Computed values

According to DFT (PBEsol), HfTa2W3 (#38) (on the lattice of TiTa2W3) has a phonon-limited resistivity at 300 K of 11.2 μΩ cm.

According to DFT (PBEsol), TiRhZn (#99) has a phonon-limited resistivity at 300 K of 44.8 μΩ cm.

At the DFT (PBEsol) level, Ti2N (#162) shows a phonon-limited resistivity at 300 K of 89.5 μΩ cm.

At the r2SCAN meta-GGA level, SrCu2Cd (#166) shows a phonon-limited resistivity at 300 K of 11.0 μΩ cm.

According to DFT (PBEsol), Ca2IrZn6 (#164) has a phonon-limited resistivity at 300 K of 19.1 μΩ cm.

At the r2SCAN meta-GGA level, Hf2TiC3 (I4/mmm) (on the lattice of Hf2ZrC3) shows a phonon-limited resistivity at 300 K of 34.8 μΩ cm.

According to DFT (PBEsol), Hf2ZnC (P63/mmc) has a phonon-limited resistivity at 300 K of 42.8 μΩ cm.

At the DFT (PBEsol) level, Ca2Rh3Al (R-3m) shows a phonon-limited resistivity at 300 K of 27.5 μΩ cm.

At the r2SCAN meta-GGA level, Ba2ZrNbO6 (#225) (at 4 GPa) shows a phonon-limited resistivity at 300 K of 15.0 μΩ cm.

According to DFT (PBEsol), NbGe2 (Fddd) has a phonon-limited resistivity at 300 K of 40.5 μΩ cm. Experiment gives NbGe2 (P6222) a resistivity of 53.4 μΩ cm.

According to r2SCAN meta-GGA, NbWCN (#31) (remark: doubtful) has a phonon-limited resistivity at 300 K of 22.1 μΩ cm.

According to DFT (PBEsol), fluorite-type LaH2 (#225) (+1% biaxial strain in the (110) plane) has a phonon-limited resistivity at 300 K of 16.3 μΩ cm. When unstrained LaH2 (Fm-3m) is measured, the resistivity is 30 μΩ cm (295 K).

According to r2SCAN meta-GGA, PtCu2Al (#25) has a phonon-limited resistivity at 300 K of 6.8 μΩ cm.

According to DFT (PBEsol), Ba2AlAu (#156) (on the lattice of Ba2MgAu) has a phonon-limited resistivity at 300 K of 164.8 μΩ cm.

According to r2SCAN meta-GGA, Nb2Ru2CN (#6) (on the lattice of Mo2Ru2CN) has a phonon-limited resistivity at 300 K of 57.1 μΩ cm.

According to r2SCAN meta-GGA, Pt2CuAl (#123) has a phonon-limited resistivity at 300 K of 11.0 μΩ cm.

At the DFT (PBEsol) level, YZr2Al (#123) shows a phonon-limited resistivity at 300 K of 43.8 μΩ cm.

At the DFT (PBEsol) level, HfTa3CN3 (#221) (remark: doubtful) shows a phonon-limited resistivity at 300 K of 33.7 μΩ cm.

At the r2SCAN meta-GGA level, CaGaN (#129) shows a phonon-limited resistivity at 300 K of 13.9 μΩ cm.

According to DFT (PBEsol), Mg2Sc6BO (#225) (remark: doubtful) has a phonon-limited resistivity at 300 K of 225.0 μΩ cm.

At the r2SCAN meta-GGA level, TaZrTi2N4 (#25) shows a phonon-limited resistivity at 300 K of 29.8 μΩ cm.

At the DFT (PBEsol) level, BaAu2ZnGa (I-4m2) shows a phonon-limited resistivity at 300 K of 32.3 μΩ cm.

At the DFT (PBEsol) level, TiMo3C2N2 (#164) (remark: doubtful) shows a phonon-limited resistivity at 300 K of 53.3 μΩ cm.

According to r2SCAN meta-GGA, NiAs-type SnCu has a phonon-limited resistivity at 300 K of 5.9 μΩ cm.

According to DFT (PBEsol), Cr3Si-type Mo3Sn has a phonon-limited resistivity at 300 K of 17.3 μΩ cm.

At the DFT (PBEsol) level, TaNbN (#157) shows a phonon-limited resistivity at 300 K of 29.3 μΩ cm.

According to DFT (PBEsol), Y2AlSi2 (#71) has a phonon-limited resistivity at 300 K of 25.3 μΩ cm.

According to r2SCAN meta-GGA, MoNb4N5 (P-6m2) has a phonon-limited resistivity at 300 K of 47.9 μΩ cm.

According to r2SCAN meta-GGA, Ti3VC2Ga2 (#156) has a phonon-limited resistivity at 300 K of 32.0 μΩ cm.

According to DFT (PBEsol), TiRh2Li (#123) has a phonon-limited resistivity at 300 K of 6.4 μΩ cm.

At the DFT (PBEsol) level, Ta2VN3 (#46) shows a phonon-limited resistivity at 300 K of 14.9 μΩ cm.

According to DFT (PBEsol), TiCuAl6 (Fm-3m) has a phonon-limited resistivity at 300 K of 10.3 μΩ cm.